Computed values

Task: estimate the DFT-PBEsol result for the point defect C_N (site 4 of 8) in GeHf₅N₈ [#6] (12.5% C).
Answer: lattice constant a 8.044 Å, lattice constant b 3.522 Å, lattice constant c 8.415 Å, mean distance from the doped site to its 3 nearest neighbours 2.097 Å and change in volume per atom 2.013 %

Q: What does DFT-r2SCAN give for P substituting for O (2-fold site) in PbSrNb2O6 [Cmmm] (1 in 18)?
A: The lattice constant a is 5.696 Å, the lattice constant b is 5.687 Å, the lattice constant c is 8.512 Å, the mean distance from the doped site to its 2 nearest neighbours is 2.330 Å and the change in volume per atom is 3.901 %.

Q: What does DFT-PBE give for the point defect O_N (site 2 of 4) in α-Si₃N₄ [#159] (1 in 16)?
A: The lattice constant a is 7.905 Å, the lattice constant c is 5.660 Å, the mean distance from the doped site to its 3 nearest neighbours is 1.840 Å and the change in volume per atom is 1.506 %.

Q: What does DFT-PBEsol give for the point defect Cl_S in a sheet of SiS₂ (1 in 24)?
A: The lattice constant a is 3.366 Å, the height between the outermost atoms is 2.728 Å, the mean distance from the doped site to its 2 nearest neighbours is 2.265 Å and the change in area per atom is 1.304 %.

Q: What does DFT-PBE give for ordered Hf₀.₅Zr₀.₅N [#187]?
A: The lattice constant a is 3.171 Å, the lattice constant c is 5.469 Å, the density is 10.38 g/cm³, the mean distance to the nearest neighbour is 2.278 Å and the shortest distance between two atoms is 2.272 Å.

Q: What does DFT-PBEsol give for NbO [#221]?
A: The lattice constant a is 4.191 Å, the density is 7.371 g/cm³, the mean distance to the nearest neighbour is 2.095 Å and the shortest distance between two atoms is 2.095 Å.
In experiments on it, a = 4.21 Å (vacancy-ordered rocksalt (Nb3O3)) and the density is 7.3 g/cm³ (X-ray).

Task: estimate the DFT-PBE result for CuInO₂ [#156].
Answer: lattice constant a 3.482 Å, lattice constant c 5.492 Å, density 6.057 g/cm³, mean distance to the nearest neighbour 2.089 Å and shortest distance between two atoms 2.038 Å

Task: estimate the DFT-PBE result for ordered Ga₀.₂Al₀.₈As₀.₈Sb₀.₂ [#8].
Answer: lattice constant a 7.148 Å, lattice constant b 4.127 Å and lattice constant c 17.03 Å